Computed values

According to r2SCAN+SOC, VTi3C2Si2 (Pmm2) has a volume per atom of 13.2 Å3/atom.

According to r2SCAN, Na$_2$La$_4$Ta$_2$S$_{11}$O (P1) has a volume per atom of 22.8 Å3/atom.

At the EAM (force field) level, Ta$_2$NiAl$_3$ (P6$_3$/mmc) (remark: doubtful: it relaxed to a cell whose proportions differ from the given one's by over 8%) shows a volume per atom of 16.0 Å3/atom.

At the MACE-MPA-0 (machine-learned potential) level, In5PSb4 (R3m) (+1.5% biaxial strain in the (0001) plane) shows a volume per atom of 34.7 Å3/atom.

According to PBEsol, Co$_4$GaSn$_3$ (Pmmm) has a volume per atom of 14.1 Å3/atom.

According to PET-OMat-S (machine-learned potential), Ag$_2$ZnIn$_2$Se$_4$S (Cm) has a volume per atom of 27.0 Å3/atom.

According to PBEsol, palladium silicide (Pd$_2$Si) (Fm$\bar{3}$m) has a volume per atom of 15.1 Å3/atom. Experimentally, Pd2Si (P-62m) has a volume of 13.94 Å³/atom (diffraction).

At the r2SCAN level, BaSrCaAs$_2$ (Cmc2$_1$) shows a volume per atom of 33.8 Å3/atom.

According to PET-MAD-S 1.6 (machine-learned potential), Ga$_2$Al$_4$P$_3$N$_3$ (P3m1) has a volume per atom of 15.0 Å3/atom.

At the r2SCAN level, LiFeZr₂O₆ (R3) shows a volume per atom of 11.5 Å3/atom.

At the r2SCAN level, Zr$_3$Ga (Pm$\bar{3}$n) shows a volume per atom of 20.8 Å3/atom.

At the rVV10 level, ordered Hf$_{0.25}$Zr$_{0.75}$F$_2$ (R3m) shows a volume per atom of 14.0 Å3/atom.